DFT results

According to PBE+D3(BJ), wurtzite InSb (+1.5% shear, axes [1$\bar{1}$00] and [11$\bar{2}$0]) has an energy relative to the unstrained cell of 0.410 meV/atom and a shear stress of 0.265 GPa.

At the PET-OMat-S (machine-learned potential) level, Ag1 Co2 Ir1 in P4/mmm (remark: without LO-TO splitting) shows a top optical phonon of 221 cm⁻¹.

According to r2SCAN meta-GGA, Al3 In3 N5 P1 in P3m1 has a volume of 14.2 Å³ per atom.

At the AM05 level, In4Sb3P in P-43m (+1.5% uniaxial strain along [110]) shows a volume of 32.6 Å³ per atom.

According to r2SCAN meta-GGA, C1 N4 Ti4 V1 in Immm ((001) in-plane biaxial strain of -1.5%) has a longest distance from Ti to its first shell of neighbours of 2.143 Å and a strain normal to the (001) plane of 0.934 %.

According to GGA-PBEsol, La1 O3 Sc1 in P3m1 has a lowest optical phonon at the zone centre (negative if imaginary) of 133.7 cm⁻¹, a mean electronic relative permittivity of 5.080, a long-wavelength refractive index (mean over directions) of 2.254 and a birefringence (extraordinary less ordinary index) of -0.054. Experimentally, La1 O3 Sc1 (Pnma) has a refractive index of 2.11 (film, ellipsometry at 400 nm).

According to PBEsol+D3, In1 P1 has a Poisson's ratio (Hill average) of 0.301, a Vickers hardness (empirical estimate) of 4.654 GPa, a longitudinal speed of sound in a polycrystal of 4.757 km/s, a transverse speed of sound in a polycrystal of 2.537 km/s and an elastic Debye temperature of 287.5 K. In the lab, it shows a Poisson's ratio of 0.292 (isotropic average of measured elastic constants), a Knoop hardness of 5.4 GPa, a longitudinal speed of sound of 5.13 km/s, a transverse speed of sound of 3.1 km/s (zincblende, 300 K) and a Debye temperature of 321 K.

At the GFN1-xTB (tight binding) level, SiGe in P3m1 (at 1 GPa) (remark: doubtful: the gap is so narrow that the bands may be inverted) shows a hole mass (harmonic mean over directions) of 0.195 m_e.

According to r2SCAN meta-GGA, RuFeS4 in P2/m (remark: without LO-TO splitting) has a top optical phonon of 463 cm⁻¹.

At the GGA-PBEsol level, ordered Cd$_{0.25}$Mg$_{0.5}$Zn$_{0.25}$O in Pm shows a lattice constant a of 5.320 Å, a lattice constant b of 3.329 Å, a lattice constant c of 5.816 Å, a density of 4.682 g/cm³, a mean distance to the nearest neighbour of 1.990 Å and a β of the conventional cell of 90.42 °.

At the rev-vdW-DF2 level, Ir1 La1 P1 in I4$_1$md (remark: without LO-TO splitting) shows a top optical phonon of 325 cm⁻¹.

At the GGA-PBE level, a free-standing 2D crystal of Nb1 Re1 S4 shows an electron affinity of 4.50 eV.

At the GGA-PBE level, Co1 S3 Sn1 in R3c (without spin polarization) shows a density of states within about 0.2 eV of the Fermi level of 0.541 states/eV per atom and an energy relative to the ferromagnetic start of 43.74 meV per Co atom.

At the HSE06@PBE level, Mg1 O3 Zn2 in P3m1 (-2% strain applied along the [1$\bar{1}$00] axis) shows a theoretical smallest direct gap of 3.049 eV. As measured, Mg1 O3 Zn2 (alloy, P63mc) has a band gap of 3.99 eV (film, optical transmission).

According to PET-MAD-S 1.6 (machine-learned potential), O4 Si1 Zr1 in Cmmm has a lowest optical phonon at the zone centre (negative if imaginary) of 145.3 cm⁻¹.

At the GGA-PBE level, IrNi3Ge2Si2 in Pm (+1% biaxial strain in the (001) plane) shows a density of states within about 0.2 eV of the Fermi level of 0.307 states/eV per atom, an energy relative to the unstrained cell of 2.219 meV/atom and a mean in-plane stress, positive in tension of 2.443 GPa.

At the GW (G₀W₀@PBE) level, Ba2H3NO6 in P-62m (+2% uniaxial strain along [0001]) shows a theoretical smallest direct gap of 5.804 eV.

According to MACE-MPA-0 (machine-learned potential), C1 N2 Nb2 Ti1 in P$\bar{3}$m1 has a lowest optical phonon at the zone centre (negative if imaginary) of 71.36 cm⁻¹.

According to HSE06 hybrid DFT, Li2 O6 Sn1 W1 in P4/m (at 2.5 GPa) has a theoretical band gap of 3.52 eV.

According to vdW-DF-cx, LuScSi2O7 in C2 (+3% biaxial strain in the (001) plane) (remark: doubtful) has a mean electron mass of 1.21 electron masses.

At the PBE+U level, As1 Mn1 Na1 O4 in Pnma shows a lattice constant a of 11.01 Å, a lattice constant b of 6.483 Å and a lattice constant c of 5.250 Å. Experiment gives it a = 10.853, b = 6.383, c = 5.157 Å (diffraction, on the paper's own axes).

According to HSE06@PBE, ordered Ge$_{2.5}$Si$_{0.5}$N$_4$ in R$\bar{3}$m has a theoretical band gap of 3.40 eV.

According to GGA-PBE, As1 Bi1 Ni2 in P$\bar{6}$m2 ((0001) in-plane biaxial strain of -1.5%) has a density of states within about 0.2 eV of the Fermi level of 0.583 states/eV per atom and a mean Fermi velocity of 5.692 10⁵ m/s.

According to PET-OMAD-S (machine-learned potential), La1 P1 Sc1 in I4/mmm has a lowest optical phonon at the zone centre (negative if imaginary) of 108.7 cm⁻¹.